Calculated properties

Crystal, Symmetry, Theory, Result, measured
monoclinic Hg₂(CN₂)Cl₂, P2₁/c, DFT-r2SCAN, atomic volume 20.4 Å^3/atom, volume = 19.75 Å³/atom (diffraction)
rhombohedral Na₃GeS₃, R3̄, r²SCAN+rVV10, calculated density 2.58 g/cc; formation energy ΔEcp relative to the most competing phases 8 meV per atom; cohesive energy (E_coh) 3.48 eV per atom, -
tetragonal thorium tetraboride (ThB₄), P4/mbm, DFT-r2SCAN, formation energy per atom -0.65 eV per atom, "formation enthalpy = -0.451 eV/atom (tetragonal, D1e type, 298 K)"
triclinic InGa₂Se₂S, P1, r²SCAN+rVV10, "electron DOS mass 0.16 m₀; minimum directional electron effective mass 0.16 m₀; m*e along the heaviest axis 0.17 m₀; energy of the next band above the CBM at the same k-point, relative to the CBM 0.60 eV; hole density-of-states effective mass 0.83 m₀; minimum eigenvalue of the hole effective-mass tensor 0.16 m₀", -
Li2ZnSe2, P2/m, r²SCAN+rVV10, minimum optical vibrational frequency 52 cm⁻¹; highest zone-centre vibrational frequency including the LO shift 413 cm⁻¹; summed width of the hyperbolic frequency windows 208 cm⁻¹, -
tetragonal LiTaO₂F₂, I4̄m2, r²SCAN+rVV10, total magnetic moment per atom 0.00 μ_B/atom, -
monoclinic CsSnIF₂, Cm, DFT-r2SCAN, formation energy per atom -2.14 eV per atom, -
tetragonal MgAgGe, P4/nmm, DFT-r2SCAN, ρ(300 K) 13.4 micro-ohm cm, -
monoclinic LiBe₂F₅, C2, r²SCAN+rVV10, calculated density 2.39 g/cc; cohesive energy (E_coh) 5.11 eV per atom, -
tetragonal KZn₂Sb₂, I4/mmm, DFT-r2SCAN, atomic volume 27.7 Å^3/atom, -
RuOsSi2, P21, DFT-r2SCAN, total magnetic moment per atom 0.00 μ_B/atom, -
tetragonal LiScMg₂Sn₂, P4̄m2, DFT-r2SCAN, calculated density 3.65 g/cc; formation energy ΔEcp relative to the most competing phases 40 meV per atom; cohesive energy (E_coh) 3.00 eV per atom, -